We ran r²SCAN, Reuss's bound at 300 K on magnesium fluosilicate (No. 148) and found that its r2SCAN Reuss-averaged bulk modulus at room temperature is 24.8 GPa.
When Bi₃Te₂Se (No. 164) is calculated with Boltzmann equation in r²SCAN+rVV10, the r2SCAN average phonon linewidth-to-frequency ratio at room temperature is 2.8 %.
When monticellite (calcium magnesium orthosilicate) (No. 62) is calculated with r2SCAN, the E_f is -3.23 eV/atom. As measured, it has a formation enthalpy of -3.349 eV/atom (298 K).
When Ti₅CN₄ (No. 166) is calculated with r2SCAN, the electrical resistivity of a square nanowire 8 nm wide at room temperature (r2SCAN, with any SOC correction) is 28.2 μΩ-cm, the electron Drude lifetime τ_D at room temperature from r2SCAN, with spin–orbit correction if any is 6.1 fs, the r2SCAN Ziman electron-phonon resistivity at 77 K, SOC-corrected where applicable is 1.28 μΩ-cm, the r2SCAN plasma energy including any spin-orbit correction is 6.48 eV, the r2SCAN phonon-limited temperature coefficient of resistivity α at room temperature with any correction for spin-orbit coupling is 0.450 % per K and the ρ_max/ρ_min over directions (r2SCAN, SOC-corrected where applicable) is 1.06.
When Ba3Lu4O9 (R3) is calculated with r2SCAN (remark: with a line 94% as strong at 130 cm⁻¹), the phonon frequency ω of the strongest Raman-active mode with 120 < ω < 400 cm⁻¹ is 216 1/cm.
When Y3Ge4 (Cmcm) is calculated with r²SCAN, from the optical spectrum, the ħω_p (Drude) is 3.05 eV.
When K2ZnSe2 (Ibam) is calculated with HSE06, the calculated smallest valence-to-conduction band separation at the same k-point is 3.30 eV. As measured, it has a band gap of 3.4 eV (powder, diffuse reflectance).
We ran r²SCAN+rVV10 on Sc₅Se₈ (No. 12) and found that its bulk modulus K is 49 GPa.
When BaCuBi (P63/mmc) is calculated with Meep, on r²SCAN+rVV10, the extinction ratio of the wire-grid polariser at a wavelength of 365 nm is 26.7 dB and the wire-grid transmission for the passed polarisation at 365 nm is 65 %.
We ran DD-RSH-CAM on (C₅H₆N₅)₂Cl₂·H₂O (No. 13) and found that its calculated bandgap energy is 6.23 eV.
When Sc₆CoSb₂ (No. 189) is calculated with r2SCAN, the G-modulus is 46 GPa and the Young's modulus is 116 GPa.
When DyRh2Si2 (P4/nmm) is calculated with r2SCAN, the TDDFT absorption depth at 30.4 nm is 14.3 nm, the TDDFT absorption depth at 58.4 nm is 13.6 nm, the TD-DFT reflectivity R at λ = 30.4 nm is 1.82 % and the TD-DFT reflectivity R at λ = 58.4 nm is 10.6 %.